Rb2AgBr3 (Pnma): calculated and measured properties

Bulk modulus: calculated: r2SCAN+rVV10 18.1 GPa | expt.: 17.5 GPa (single crystal, 293 K, single-crystal X-ray diffraction in a diamond anvil cell)